{"formula": "YScAs2", "sg": "R-3m", "xc": "SCAN+rVV10", "density of states within about 0.2 eV of the Fermi level [states/eV per atom]": 0.103}
{"formula": "cubic C1 Hf3 N3 Nb1", "sg": "Pm-3m", "xc": "HSE06", "density of states within about 0.2 eV of the Fermi level [states/eV per atom]": 0.285}
{"formula": "hexagonal Ag4 Al2 Hf1 Ti1", "sg": "P-6m2", "xc": "r2SCAN", "density of states within about 0.2 eV of the Fermi level [states/eV per atom]": 0.471}
{"formula": "orthorhombic Ni2 Ti1", "sg": "Cmcm", "case": "ε_[010] = +2%, uniaxial", "xc": "PBEsol", "remark": "doubtful: the average over energy may be far from the value at the Fermi level itself, and can even change the other way", "density of states within about 0.2 eV of the Fermi level [states/eV per atom]": 0.890}
{"formula": "L12 MnPt3", "sg": "Pm-3m", "case": "ε_biax = +1% in the (111) plane", "xc": "OFR2", "density of states within about 0.2 eV of the Fermi level [states/eV per atom]": 0.776, "mean Fermi velocity [10⁵ m/s]": 4.259, "spin polarisation near the Fermi level [%]": 20.41, "largest spin moment on one atom [μB]": 3.882, "energy relative to the unstrained cell [meV/atom]": 3.349, "mean in-plane stress, positive in tension [GPa]": 3.926, "observed": "unstrained MnPt3 (Pm-3m): ordered moment = 3.6 μB (for Mn, 77 K, neutron diffraction with magnetization)"}
{"formula": "rhombohedral C1 Sn3", "sg": "R-3m", "xc": "HSEsol", "density of states within about 0.2 eV of the Fermi level [states/eV per atom]": 0.258}
{"formula": "rhombohedral Al4 As4 Co1 Se1", "sg": "R3m", "xc": "PBEsol+SOC", "density of states within about 0.2 eV of the Fermi level [states/eV per atom]": 0.243, "largest spin moment on one atom [μB]": 2.153, "largest orbital moment on one atom, in size [μB]": 0.204}
{"formula": "WRu", "sg": "Cmmm", "xc": "LDA", "density of states within about 0.2 eV of the Fermi level [states/eV per atom]": 0.486, "mean Fermi velocity [10⁵ m/s]": 4.821}
{"formula": "cubic Fe1 O6 Pb2 W1", "sg": "Fm-3m", "xc": "PBEsol+SOC", "density of states within about 0.2 eV of the Fermi level [states/eV per atom]": 0.241, "largest spin moment on one atom [μB]": 3.688, "largest orbital moment on one atom, in size [μB]": 0.094}
{"formula": "orthorhombic Cd1 Pt1 Rh2", "sg": "Cmmm", "case": "at the lattice parameters of PtRh2Zn", "xc": "r2SCAN", "density of states within about 0.2 eV of the Fermi level [states/eV per atom]": 0.847, "mean Fermi velocity [10⁵ m/s]": 4.657}
{"formula": "MgScNi", "sg": "I4mm", "xc": "r2SCAN", "density of states within about 0.2 eV of the Fermi level [states/eV per atom]": 0.574, "mean Fermi velocity [10⁵ m/s]": 4.771, "Drude plasma energy (mean over directions) [eV]": 4.695, "Drude plasma energy (in the basal plane) [eV]": 4.533, "Drude plasma energy (along c) [eV]": 5.003, "resistivity times mean free path, ρλ (mean over directions) [10⁻¹⁶ Ω m²]": 12.69}
{"formula": "cubic Mo1 Ru1 Ti2", "sg": "Fm-3m", "xc": "rSCAN", "density of states within about 0.2 eV of the Fermi level [states/eV per atom]": 0.926, "mean Fermi velocity [10⁵ m/s]": 4.847}
{"formula": "orthorhombic Ag3 Au1", "sg": "Pmm2", "xc": "HSE06", "density of states within about 0.2 eV of the Fermi level [states/eV per atom]": 0.215, "mean Fermi velocity [10⁵ m/s]": 12.86}
{"formula": "tetragonal Mg1 Pd1 Zn2", "sg": "P4/mmm", "xc": "PBEsol", "density of states within about 0.2 eV of the Fermi level [states/eV per atom]": 0.291, "mean Fermi velocity [10⁵ m/s]": 10.86, "shear modulus (Hill average) [GPa]": 36.22, "Young's modulus (Hill average) [GPa]": 97.43, "elastic constant C11 [GPa]": 123.3, "elastic constant C12 [GPa]": 105.4}
{"formula": "monoclinic Cu1 I6 Sr2", "sg": "C2/m", "xc": "PBEsol+SOC", "density of states within about 0.2 eV of the Fermi level [states/eV per atom]": 0.680, "largest spin moment on one atom [μB]": 0.140, "largest orbital moment on one atom, in size [μB]": 0.006}
{"formula": "tetragonal Cl2 Fe2 O1 S2 Sr2", "sg": "I4/mmm", "case": "ε_[001] = -2%, uniaxial", "xc": "r2SCAN+SOC", "density of states within about 0.2 eV of the Fermi level [states/eV per atom]": 0.354, "largest spin moment on one atom [μB]": 3.571, "largest orbital moment on one atom, in size [μB]": 0.039}
{"formula": "cubic Cu1 Mg1 Pd2", "sg": "Fm-3m", "xc": "LDA", "density of states within about 0.2 eV of the Fermi level [states/eV per atom]": 0.175, "mean Fermi velocity [10⁵ m/s]": 9.657, "shear modulus (Hill average) [GPa]": 58.44, "Young's modulus (Hill average) [GPa]": 156.0, "elastic constant C11 [GPa]": 194.2, "elastic constant C12 [GPa]": 139.1}
{"formula": "cubic Ir1 Rh3", "sg": "Pm-3m", "case": "ε_[001] = -1.5%, uniaxial", "xc": "HSE06", "density of states within about 0.2 eV of the Fermi level [states/eV per atom]": 0.878, "mean Fermi velocity [10⁵ m/s]": 6.551, "energy relative to the unstrained cell [meV/atom]": 3.894, "uniaxial stress, positive in tension [GPa]": -6.032}
{"formula": "tetragonal Au2 Cu1 In1 Sb2", "sg": "P-4m2", "case": "at the lattice parameters of AgAu2InSb2", "xc": "HSE06", "density of states within about 0.2 eV of the Fermi level [states/eV per atom]": 0.271}
{"formula": "Heusler VNi2Al", "xc": "r2SCAN", "density of states within about 0.2 eV of the Fermi level [states/eV per atom]": 0.821, "mean Fermi velocity [10⁵ m/s]": 2.497}
{"formula": "monoclinic Co2 Fe3", "sg": "C2/m", "xc": "rev-vdW-DF2", "density of states within about 0.2 eV of the Fermi level [states/eV per atom]": 0.865, "spin polarisation near the Fermi level [%]": -54.97, "largest spin moment on one atom [μB]": 2.510}
{"formula": "rhombohedral Co1 O2 Pt1", "sg": "R-3m", "case": "ε_biax = -1.5% in the (10-10) plane", "xc": "HSE06", "density of states within about 0.2 eV of the Fermi level [states/eV per atom]": 0.056, "energy relative to the unstrained cell [meV/atom]": 8.653, "mean in-plane stress, positive in tension [GPa]": -9.506}
{"formula": "cubic Ga2 Rh1 Ru1", "sg": "Fm-3m", "xc": "LAK", "density of states within about 0.2 eV of the Fermi level [states/eV per atom]": 0.258}
{"formula": "orthorhombic P2 Ta1", "sg": "Immm", "xc": "r2SCAN", "density of states within about 0.2 eV of the Fermi level [states/eV per atom]": 0.121, "Drude plasma energy (mean over directions) [eV]": 1.895, "resistivity times mean free path, ρλ (mean over directions) [10⁻¹⁶ Ω m²]": 68.12}
{"formula": "Au4Al3", "sg": "I4/mmm", "case": "+1.8% shear strain between [110] and [001]", "xc": "vdW-DF-cx", "density of states within about 0.2 eV of the Fermi level [states/eV per atom]": 0.168}
{"formula": "orthorhombic Au2 Mo1 Ta1", "sg": "Pmmm", "xc": "PBEsol", "density of states within about 0.2 eV of the Fermi level [states/eV per atom]": 0.881, "mean Fermi velocity [10⁵ m/s]": 4.317, "shear modulus (Hill average) [GPa]": 79.57, "Young's modulus (Hill average) [GPa]": 213.9, "Drude plasma energy (mean over directions) [eV]": 6.120, "resistivity times mean free path, ρλ (mean over directions) [10⁻¹⁶ Ω m²]": 7.265}
{"formula": "Ta2Mo5", "sg": "I4/mmm", "xc": "LAK", "density of states within about 0.2 eV of the Fermi level [states/eV per atom]": 0.501}
{"formula": "tetragonal Ag1 Hf2 Zr1", "sg": "P4/mmm", "case": "at the lattice parameters of Hf2NbAg", "xc": "r2SCAN+rVV10", "density of states within about 0.2 eV of the Fermi level [states/eV per atom]": 1.048, "mean Fermi velocity [10⁵ m/s]": 3.824}
{"formula": "tetragonal Ga1 Ge1 Mn1", "sg": "P4/nmm", "case": "-2.4% strain along [100], no Poisson relaxation", "xc": "HSE06", "density of states within about 0.2 eV of the Fermi level [states/eV per atom]": 0.219, "spin polarisation near the Fermi level [%]": -0.07, "largest spin moment on one atom [μB]": 3.973, "observed": "unstrained Ga1 Ge1 Mn1 (Cu2Sb type, P4/nmm): ordered moment = 1.66 μB (for Mn, M(I) site)"}
{"formula": "monoclinic Ge3 Pt2 Ti1", "sg": "Pm", "xc": "HSE06", "density of states within about 0.2 eV of the Fermi level [states/eV per atom]": 0.402}
{"formula": "tetragonal Ca1 Hf1 Ni2", "sg": "P4/mmm", "xc": "mBEEF", "density of states within about 0.2 eV of the Fermi level [states/eV per atom]": 0.591, "mean Fermi velocity [10⁵ m/s]": 4.167}
{"formula": "trigonal As2 Ga1 In2 Sb1", "sg": "P3m1", "xc": "HSE06", "density of states within about 0.2 eV of the Fermi level [states/eV per atom]": 0.036}